DFT results

Cd₂Zn₃Se₃Te₂ in R3m, rhombohedral, at 0.5 GPa by PET-OMAD-S (machine-learned potential) => atomic volume 26.6 Å3/atom
CoPt₂Al₅ in I4/mmm, tetragonal by MACE-MPA-0 (machine-learned potential) => atomic volume 14.3 Å3/atom
C₁₄H₁₆Cl₂N₂O₆ in P1̄, triclinic by r2SCAN+D3(BJ) => atomic volume 9.4 Å3/atom [expt.: volume = 9.91 Å³/atom (180 K, diffraction)]
BeAs₂ in C2/c, monoclinic by DFT (r2SCAN) => atomic volume 18.9 Å3/atom
InBiSb2S3Te3 in Cm, Cm order with 67% unlike pairs by SevenNet-0+D3(BJ) (machine-learned potential) => atomic volume 27.8 Å3/atom
Zn2InP2 in I4/mmm by r2SCAN-L => atomic volume 20.1 Å3/atom
WNb₃S₇Te in Pm, monoclinic, at 4.5 GPa by rev-vdW-DF2 => atomic volume 18.6 Å3/atom
La₆Bi₃PSe₂ in C2/m, monoclinic by BEEF-vdW => atomic volume 32.9 Å3/atom
BaRh₂Sn in P6₃/mmc, hexagonal, -3% biaxial strain in the (10-10) plane by hybrid DFT (HSE06) => atomic volume 23.4 Å3/atom
C₁₆H₆S₆ in C2/c, monoclinic, at 3 GPa by r2SCAN+D3(BJ)-ATM => atomic volume 11.1 Å3/atom [expt.: C16H6S6 (C2/c) at ambient pressure: volume = 12.73 Å³/atom (160 K, diffraction)]
CrTa₂CN₂ in I4/mmm, tetragonal by DFT (r2SCAN) (remark: doubtful) => atomic volume 10.6 Å3/atom
Ni₃PtCu₃ in R3m, rhombohedral by EAM (force field) => atomic volume 11.8 Å3/atom
V₃Cr₃Sb₂ in R32, rhombohedral by DFT (r2SCAN) => atomic volume 14.0 Å3/atom
rock-salt YSe in Fm-3m, +0.8% uniaxial strain along [001] by DFT (r2SCAN) => atomic volume 24.0 Å3/atom [expt.: unstrained YSe (Fm-3m): volume = 23.76 Å³/atom (diffraction)]
ScB3N4 in Cm by r2SCAN+rVV10 => atomic volume 9.0 Å3/atom
Hg2MgSeTe2 in P3m1 by vdW-DF3-opt2 => atomic volume 32.8 Å3/atom
B₅P₂AsSb₂ in R3m, rhombohedral, R3m order with 25% unlike pairs by DFT (r2SCAN) => atomic volume 14.6 Å3/atom
cubic UNi₂Sn by DFT (PBEsol) => atomic volume 16.2 Å3/atom [expt.: volume = 17.05 Å³/atom (diffraction)]
Na₂La₂SbCl₅ in I4/mmm, tetragonal, at 2 GPa by vdW-DF-C09 => atomic volume 30.3 Å3/atom
FePd₈ in I4/mmm, tetragonal, spins alternating (001) planes by DFT (PBEsol) => atomic volume 14.3 Å3/atom
C6H4F4Br2P2 in P-1, at 3 GPa by rVV10 => atomic volume 13.0 Å3/atom
Zr₃TiC₂Sn₂ in P3m1, trigonal, +3.6% uniaxial strain along [11-20] by DFT (PBEsol) => atomic volume 17.1 Å3/atom
Hg₃Cu₇ in C2/m, monoclinic, +1.5% uniaxial strain along [001] by DFT (PBEsol) => atomic volume 14.1 Å3/atom
Au₈Zn₂Al in C2/m, monoclinic, -2% biaxial strain in the (100) plane by hybrid DFT (HSE06) => atomic volume 16.6 Å3/atom